{"compound": "MnFeAs", "space_group": "P-62m", "method": "r²SCAN", "crystal density [g/cm³]": 7.27, "decomposition energy (negative if stable) [meV per atom]": 89, "E_coh per atom [eV per atom]": 3.79, "electronic density of states at the Fermi level N(E_F) [per eV per atom]": 0.40}
{"compound": "Fe₃Ba₂F₁₀", "space_group": "P2₁/c", "method": "r²SCAN+U", "magnetization M [μ_B/atom]": 0.0}
{"compound": "Bi₂Sc₃Se", "space_group": "Fddd", "method": "r²SCAN", "v_F (rms) [10⁵ m/s]": 4.57, "plasma frequency ω_p along a [eV]": 3.09, "unscreened plasma frequency along b [eV]": 3.18, "ω_p (E ∥ c) [eV]": 2.87}
{"compound": "sulvanite-type copper niobium sulfide", "method": "r²SCAN", "crystal density [g/cm³]": 4.14, "decomposition energy (negative if stable) [meV per atom]": -59, "E_coh per atom [eV per atom]": 4.46}
{"compound": "CuHg2InSe4", "space_group": "Cm", "method": "HSE", "magnetization M [μ_B/atom]": 0.0}
{"compound": "BeCd₃S₄", "space_group": "Pmn2₁", "method": "HSE", "calculated lowest direct bandgap [eV]": 2.79}
{"compound": "ZnLa₂BaO₅", "space_group": "I4/mcm", "system": "temperature: 300", "method": "GGA-PBEsol", "maximum directional κ_lat at room temperature from the phonon BTE with PBEsol force constants [W/m-K]": 2.43, "orientation-averaged κ_ph at room temperature with all elements monoisotopic, from PBEsol Boltzmann transport [W/m-K]": 2.26, "τ_4ph⁻¹/τ_tot⁻¹ of heat-carrying modes (300 K, BTE, PBEsol) [%]": 12.4, "phonon mean free path at 50% cumulative lattice thermal conductivity at room temperature (BTE, PBEsol) [nm]": 13.2, "a-axis lattice thermal conductivity at room temperature (BTE, PBEsol) [W/m-K]": 2.17, "κ_ph,b (300 K, PBEsol BTE) [W/m-K]": 2.17}
{"compound": "Ga8O5(BO4)(BO3)3", "space_group": "Cm", "system": "temperature: 300, grain: 1", "method": "Boltzmann equation in r²SCAN", "average lattice thermal conductivity at room temperature from the Boltzmann transport equation with r2SCAN [W/m-K]": 5.30, "lowest directional κ_L at room temperature (r2SCAN, phonon BTE) [W/m-K]": 3.98, "ratio of maximum to minimum directional lattice thermal conductivity at room temperature from the Boltzmann transport equation with the r2SCAN functional": 1.81, "mean relative phonon linewidth at room temperature (BTE, r2SCAN) [%]": 1.60, "off-diagonal fraction κ_OD/κ_L at room temperature (BTE, r2SCAN) [%]": 8.00, "isotropically averaged lattice contribution to the thermal conductivity at room temperature for a crystallite size of 1 nm (Boltzmann equation, r2SCAN functional) [W/m-K]": 0.760}
{"compound": "SnIrSe", "space_group": "P21/c", "method": "HSE06, with r²SCAN's spin-orbit correction", "calculated band gap energy E_g of the photodiode material [eV]": 0.91}
{"compound": "AlZn₂AgTe₄", "space_group": "I4̄2m", "system": "temperature: 300", "method": "Boltzmann equation in the hybrid HSE06", "HSE06-BTE ⟨κ_l⟩ at room temperature [W/m-K]": 4.85, "phonon thermal conductivity κ_ph in the direction where it is lowest, from the Boltzmann equation with HSE06 at room temperature [W/m-K]": 4.66, "anisotropy factor κ_lat(max)/κ_lat(min) at room temperature from the BTE with the HSE06 hybrid functional": 1.06, "avg. phonon linewidth/frequency (300 K, BTE, HSE06) [%]": 1.30, "fractional contribution of the wave-like channel to κ_ph at room temperature (BTE, HSE06 force constants) [%]": 2.00}
{"compound": "BaSbF₅", "space_group": "Pbcm", "method": "r²SCAN+rVV10", "V/N [A^3/atom]": 17, "experiment": "volume 17.44 Å³/atom (diffraction)"}
{"compound": "C14 Laves phase Fe₂Ti", "space_group": "P6₃/mmc", "method": "r²SCAN", "V/N [A^3/atom]": 13, "experiment": "volume 13.00 Å³/atom (diffraction)"}